{"formula": "trigonal Ti₂CrCN₂", "sg": "P3̄m1, trigonal", "xc": "PBEsol", "lattice constant a [Å]": 2.990, "lattice constant c [Å]": 7.133, "density [g/cm³]": 5.647, "mean distance to the nearest neighbour [Å]": 2.085, "shortest distance from N to its first shell of neighbours [Å]": 2.053, "longest distance from N to its first shell of neighbours [Å]": 2.114}
{"formula": "hcp magnesium metal", "sg": "P6₃/mmc, hexagonal", "xc": "PBEsol", "lattice constant a [Å]": 3.175, "lattice constant c [Å]": 5.153, "density [g/cm³]": 1.794, "mean distance to the nearest neighbour [Å]": 3.162, "shortest distance from Mg to its first shell of neighbours [Å]": 3.162, "longest distance from Mg to its first shell of neighbours [Å]": 3.175, "lab value": "a = 3.209, c = 5.211 Å (hcp), density 1.74 g/cm³ (cast)"}
{"formula": "monoclinic Sn₄Ge₃Si₅", "sg": "Cm, monoclinic", "case": "(010) in-plane biaxial strain of +2%", "xc": "LDA", "lattice constant a [Å]": 11.59, "lattice constant b [Å]": 4.061, "lattice constant c [Å]": 13.97, "density [g/cm³]": 4.207, "mean distance to the nearest neighbour [Å]": 2.452, "shortest distance from Si to its first shell of neighbours [Å]": 2.329}
{"formula": "monoclinic Ge₄SSe₂Te", "sg": "Pm, monoclinic", "case": "ordering with Pm symmetry, 44% of pairs unlike", "xc": "rev-vdW-DF2", "lattice constant a [Å]": 4.481, "lattice constant b [Å]": 3.911, "lattice constant c [Å]": 11.00, "density [g/cm³]": 5.240, "mean distance to the nearest neighbour [Å]": 2.560}
{"formula": "Ni4SiGe3", "sg": "Pm", "case": "+1% uniaxial strain along [010]", "xc": "r²SCAN", "lattice constant a [Å]": 5.270, "lattice constant b [Å]": 3.429, "lattice constant c [Å]": 5.743, "density [g/cm³]": 7.692, "mean distance to the nearest neighbour [Å]": 2.310, "shortest distance from Ge to its first shell of neighbours [Å]": 2.320}
{"formula": "monoclinic PtNiGeSi", "sg": "Pm, monoclinic", "xc": "PBE", "lattice constant a [Å]": 5.474, "lattice constant b [Å]": 3.555, "lattice constant c [Å]": 5.998, "density [g/cm³]": 10.09, "mean distance to the nearest neighbour [Å]": 2.384, "β of the conventional cell [°]": 90.24}
{"formula": "orthorhombic zinc germanium nitride", "sg": "Pna2₁, orthorhombic", "case": "(001) in-plane biaxial strain of -3%", "xc": "PBEsol", "lattice constant a [Å]": 5.295, "lattice constant b [Å]": 6.228, "lattice constant c [Å]": 5.281, "density [g/cm³]": 6.333, "mean distance to the nearest neighbour [Å]": 1.879, "shortest distance from Zn to its first shell of neighbours [Å]": 1.977, "lab value": "ZnGeN2 (Pna21): a = 5.467, b = 6.446, c = 5.191 Å (powder XRD, on the paper's own axes)"}
{"formula": "monoclinic YLuTa₂O₈", "sg": "C2, monoclinic", "xc": "r²SCAN", "lattice constant a [Å]": 6.967, "lattice constant b [Å]": 10.91, "lattice constant c [Å]": 5.053, "density [g/cm³]": 8.616, "mean distance to the nearest neighbour [Å]": 1.962, "β of the conventional cell [°]": 130.8}
{"formula": "Ti8Co7Al15", "sg": "Imm2", "xc": "PBE", "lattice constant a [Å]": 8.402, "lattice constant b [Å]": 8.437, "lattice constant c [Å]": 11.91}
{"formula": "monoclinic ordered AlAs₀.₈₇₅Sb₀.₁₂₅", "sg": "Pm, monoclinic", "case": "(001) in-plane biaxial strain of +1%", "xc": "PBEsol", "lattice constant a [Å]": 9.767, "lattice constant b [Å]": 4.092, "lattice constant c [Å]": 9.588, "density [g/cm³]": 3.741, "mean distance to the nearest neighbour [Å]": 2.478, "shortest distance from Sb to its first shell of neighbours [Å]": 2.605}
{"formula": "rhombohedral Sb₂SeTe₂", "sg": "R3m, rhombohedral", "xc": "PBE+D3(BJ)", "lattice constant a [Å]": 4.194, "lattice constant c [Å]": 29.10, "density [g/cm³]": 6.494, "mean distance to the nearest neighbour [Å]": 2.954}
{"formula": "monoclinic Cr₂Mn₃B₂", "sg": "C2/c, monoclinic", "xc": "PBE", "lattice constant a [Å]": 11.47, "lattice constant b [Å]": 4.441, "lattice constant c [Å]": 5.270, "β of the conventional cell [°]": 97.00}
{"formula": "tetragonal Fe₈Co₇Ni", "sg": "P4/mmm, tetragonal", "case": "(001) in-plane biaxial strain of -3%", "xc": "PBE", "lattice constant a [Å]": 2.762, "lattice constant c [Å]": 23.80, "density [g/cm³]": 8.395, "mean distance to the nearest neighbour [Å]": 2.450, "shortest distance from Ni to its first shell of neighbours [Å]": 2.505, "longest distance from Ni to its first shell of neighbours [Å]": 2.505}
{"formula": "NdOBr", "sg": "Cmme", "xc": "PBEsol", "lattice constant a [Å]": 5.607, "lattice constant b [Å]": 5.633, "lattice constant c [Å]": 7.492, "density [g/cm³]": 6.741, "mean distance to the nearest neighbour [Å]": 2.599, "shortest distance from O to its first shell of neighbours [Å]": 2.311}
{"formula": "ZrRu3C", "sg": "Pm-3m", "case": "at 2 GPa", "xc": "PBEsol", "lattice constant a [Å]": 4.037, "density [g/cm³]": 10.26, "mean distance to the nearest neighbour [Å]": 2.186, "shortest distance from Ru to its first shell of neighbours [Å]": 2.019, "longest distance from Ru to its first shell of neighbours [Å]": 2.019, "change in volume [%]": -0.689}
{"formula": "GeSi3O8", "sg": "Cmmm", "case": "-3% biaxial strain in the (010) plane", "xc": "PBE", "lattice constant a [Å]": 5.868, "lattice constant b [Å]": 6.156, "lattice constant c [Å]": 5.329, "density [g/cm³]": 4.914, "mean distance to the nearest neighbour [Å]": 1.755, "shortest distance from Ge to its first shell of neighbours [Å]": 1.821}
{"formula": "NiAs-type molybdenum mononitride", "case": "(0001) in-plane biaxial strain of +3%", "xc": "PBE", "lattice constant a [Å]": 2.944, "lattice constant c [Å]": 5.599, "density [g/cm³]": 8.689, "mean distance to the nearest neighbour [Å]": 2.202, "shortest distance from Mo to its first shell of neighbours [Å]": 2.202, "longest distance from Mo to its first shell of neighbours [Å]": 2.202, "lab value": "unstrained MoN (hexagonal): density 9.18 g/cm³ (theoretical (full) density)"}
{"formula": "TiSn2S3Se3", "sg": "P3m1", "case": "-1.5% biaxial strain in the (0001) plane", "xc": "PBE+D3(BJ)", "lattice constant a [Å]": 3.605, "lattice constant c [Å]": 17.77, "density [g/cm³]": 5.135, "mean distance to the nearest neighbour [Å]": 2.565, "shortest distance from Sn to its first shell of neighbours [Å]": 2.570, "longest distance from Sn to its first shell of neighbours [Å]": 2.665}
{"formula": "trigonal SnSi₅C₆", "sg": "P3m1, trigonal", "case": "(0001) in-plane biaxial strain of -4.5%", "xc": "PBE", "lattice constant a [Å]": 3.034, "lattice constant c [Å]": 15.84, "density [g/cm³]": 4.354, "mean distance to the nearest neighbour [Å]": 1.876, "shortest distance from C to its first shell of neighbours [Å]": 1.833, "longest distance from C to its first shell of neighbours [Å]": 2.028}
{"formula": "cubic Tl₃SbBr₆", "sg": "Fm3̄m, cubic", "case": "pressure: 6 GPa", "xc": "PBE", "lattice constant a [Å]": 10.98, "density [g/cm³]": 6.090, "mean distance to the nearest neighbour [Å]": 2.936, "mean distance from the Br site to its 2 nearest neighbours [Å]": 2.745}
{"formula": "D0a TaNi₃", "xc": "PBEsol", "lattice constant a [Å]": 4.193, "lattice constant b [Å]": 5.046, "lattice constant c [Å]": 4.493, "density [g/cm³]": 12.47, "mean distance to the nearest neighbour [Å]": 2.498, "shortest distance from Ni to its first shell of neighbours [Å]": 2.489, "lab value": "a = 4.24, b = 5.1, c = 4.52 Å (diffraction, on the paper's own axes)"}
{"formula": "hexagonal NbWSe₄", "sg": "P6̄m2, hexagonal", "xc": "rVV10", "lattice constant a [Å]": 3.427, "lattice constant c [Å]": 13.05, "density [g/cm³]": 7.411, "mean distance to the nearest neighbour [Å]": 2.605}
{"formula": "hexagonal CsBa₂AsBr₂", "sg": "P6̄m2, hexagonal", "case": "(0001) in-plane biaxial strain of -0.75%", "xc": "PBE", "lattice constant a [Å]": 4.683, "lattice constant c [Å]": 13.16, "density [g/cm³]": 4.265, "mean distance to the nearest neighbour [Å]": 3.430, "shortest distance from As to its first shell of neighbours [Å]": 3.268, "longest distance from As to its first shell of neighbours [Å]": 3.268}
{"formula": "trigonal GaAlNAs", "sg": "P3m1, trigonal", "xc": "PBE", "lattice constant a [Å]": 3.559, "lattice constant c [Å]": 6.048, "density [g/cm³]": 4.647, "mean distance to the nearest neighbour [Å]": 2.108, "shortest distance from As to its first shell of neighbours [Å]": 2.347, "longest distance from As to its first shell of neighbours [Å]": 2.503}
{"formula": "CoNiSi4", "sg": "R-3m", "case": "+2% biaxial strain in the (0001) plane", "xc": "PBEsol", "lattice constant a [Å]": 3.845, "lattice constant c [Å]": 18.26, "density [g/cm³]": 4.900, "mean distance to the nearest neighbour [Å]": 2.301, "shortest distance from Si to its first shell of neighbours [Å]": 2.270, "longest distance from Si to its first shell of neighbours [Å]": 2.718}
{"formula": "hexagonal Ba₃MnV₂O₉", "sg": "P6₃/mmc, hexagonal", "xc": "PBE+U", "lattice constant a [Å]": 5.817, "lattice constant c [Å]": 14.14}
{"formula": "orthorhombic MnFePt", "sg": "Fmm2, orthorhombic", "case": "-3% [001] uniaxial strain", "xc": "PBE", "lattice constant a [Å]": 3.848, "lattice constant b [Å]": 3.864, "lattice constant c [Å]": 10.46, "density [g/cm³]": 13.07, "mean distance to the nearest neighbour [Å]": 2.542, "shortest distance from Fe to its first shell of neighbours [Å]": 2.489}
{"formula": "orthorhombic Ta₂O₅ (tantalum(V) oxide)", "sg": "Cmmm, orthorhombic", "case": "-0.8% [100] uniaxial strain", "xc": "r²SCAN", "lattice constant a [Å]": 3.815, "lattice constant b [Å]": 13.11, "lattice constant c [Å]": 3.866, "density [g/cm³]": 7.589, "mean distance to the nearest neighbour [Å]": 1.934, "shortest distance from O to its first shell of neighbours [Å]": 1.903, "lab value": "unstrained Ta2O5 (rhombic): density 8.2 g/cm³"}
{"formula": "CrSi2", "sg": "P6422", "case": "+2.4% uniaxial strain along [0001]", "xc": "r²SCAN", "lattice constant a [Å]": 4.345, "lattice constant c [Å]": 6.468, "density [g/cm³]": 5.096, "mean distance to the nearest neighbour [Å]": 2.493, "shortest distance from Si to its first shell of neighbours [Å]": 2.492, "longest distance from Si to its first shell of neighbours [Å]": 2.514, "lab value": "unstrained CrSi2 (C40, P6222): density 5 g/cm³ (pycnometry); unstrained CrSi2 (γ hP9, P6222): a = 4.42 Å"}
{"formula": "monoclinic Ni₃Cu₅", "sg": "Cm, monoclinic", "xc": "PBEsol", "lattice constant a [Å]": 7.876, "lattice constant b [Å]": 3.538, "lattice constant c [Å]": 7.049, "density [g/cm³]": 9.331, "mean distance to the nearest neighbour [Å]": 2.467, "β of the conventional cell [°]": 116.5}
{"formula": "trigonal ordered CdSe₀.₅Te₀.₅", "sg": "P3m1, trigonal", "xc": "PBE", "lattice constant a [Å]": 4.536, "lattice constant c [Å]": 7.424, "density [g/cm³]": 5.416, "mean distance to the nearest neighbour [Å]": 2.734}
{"formula": "SnPtS2Se2", "sg": "Pm", "case": "-2.4% uniaxial strain along [010]", "xc": "PBE+D3(BJ)", "lattice constant a [Å]": 6.449, "lattice constant b [Å]": 3.620, "lattice constant c [Å]": 10.97, "density [g/cm³]": 6.947, "mean distance to the nearest neighbour [Å]": 2.529, "shortest distance from S to its first shell of neighbours [Å]": 2.418}